With r²SCAN, we obtain for NbN (I4₁md, No. 109) a volume of 11 Å³ per atom. Experimentally, NbN (Fm-3m) has a volume of 10.57 Å³/atom (diffraction).
With r²SCAN, we obtain for W₂PdPt₈ (C2/m, No. 12) a volume of 15 Å³ per atom.
Calculations on Ti₂VSe₄ (Cm, No. 8) with r²SCAN yield a volume of 20 Å³ per atom.
With r²SCAN, we obtain for Th₂CoC (Cmcm, No. 63) a volume of 20 Å³ per atom.
With r²SCAN+U, we obtain for KTP-type KVO(PO₄) a volume of 13 Å³ per atom. Experiment gives it a volume of 13.35 Å³/atom (diffraction).
With r²SCAN+rVV10, we obtain for C₉H₁₂N₂O₄ (P2₁, No. 4) a volume of 9 Å³ per atom.
With r²SCAN+rVV10, we obtain for C16H20O2P2 (P21/c) a volume of 9 Å³ per atom.
With r²SCAN, we obtain for ScHf (Pmmn, No. 59) a volume of 23 Å³ per atom.
Calculations on MgZrAu₂Ga₂ (P6̄m2, No. 187) with r²SCAN yield a volume of 18 Å³ per atom.
Calculations on RbNaTlBi (R3m, No. 160) with r²SCAN+rVV10 yield a volume of 38 Å³ per atom.
Calculations on Rb₂MgNp₃O₁₂ (R3̄m, No. 166) with r²SCAN yield a volume of 17 Å³ per atom.
With r²SCAN+rVV10, we obtain for La3HfAs4 (Cmmm) a volume of 26 Å³ per atom.
With r²SCAN, we obtain for Ce2Rh15Si7 (Pm-3m) a volume of 14 Å³ per atom. In the lab, Ce2Rh15Si7 (Pm-3m) shows a volume of 14.28 Å³/atom (293 K, diffraction).
With r²SCAN, we obtain for DyPt₂Si (Pnma, No. 62) a volume of 17 Å³ per atom.
Calculations on Mn₅Co₃ (Cmmm, No. 65) with r²SCAN yield a volume of 12 Å³ per atom.
With r²SCAN+rVV10, we obtain for C24H28EuLiN8S4 (C2) a volume of 11 Å³ per atom.
With r²SCAN+rVV10, we obtain for SiCl₂ (C2/c, No. 15) a volume of 29 Å³ per atom. Experimentally, it has a volume of 30.35 Å³/atom (293 K, diffraction).
Calculations on Hf2Ni2Ir4B (I4/mmm) with r²SCAN yield a volume of 14 Å³ per atom.
With r²SCAN+rVV10, we obtain for K2CuNbS4 (Fddd) a volume of 26 Å³ per atom. As measured, it has a volume of 26.50 Å³/atom (diffraction).
Calculations on PtCu₆Au₃ (P2₁/m, No. 11) with r²SCAN yield a volume of 14 Å³ per atom.
With r²SCAN+U, we obtain for CuFeAu₂O₆ (C2/c, No. 15) a volume of 12 Å³ per atom.
Calculations on KPt₅Ge₂ (Immm, No. 71) with r²SCAN yield a volume of 18 Å³ per atom.
Calculations on K₂NpTa₃O₁₂ (R3̄m, No. 166) with r²SCAN yield a volume of 16 Å³ per atom.
Calculations on Sr₃Zn₂Si₄ (C2/m, No. 12) with r²SCAN yield a volume of 23 Å³ per atom.
With r²SCAN+rVV10, we obtain for TlAlBr₄ (P2/c, No. 13) a volume of 33 Å³ per atom.
Calculations on MgPd₂Ga₅ (Immm, No. 71) with r²SCAN yield a volume of 17 Å³ per atom.
Calculations on Li₂PbHgF₈ (C2/m, No. 12) with r²SCAN yield a volume of 13 Å³ per atom.
With r²SCAN+rVV10, we obtain for K₅BrCl₄ (C2/m, No. 12) a volume of 31 Å³ per atom.
Calculations on Ba₂SrAl₂As₄ (C2/m, No. 12) with r²SCAN+rVV10 yield a volume of 28 Å³ per atom.
With r²SCAN, we obtain for BaGa (I4/mmm, No. 139) a volume of 32 Å³ per atom.
Calculations on Ba₂Sn (Pnma, No. 62) with r²SCAN yield a volume of 44 Å³ per atom.
With r²SCAN, we obtain for LiAg3Np2S6 (C2/m) a volume of 21 Å³ per atom.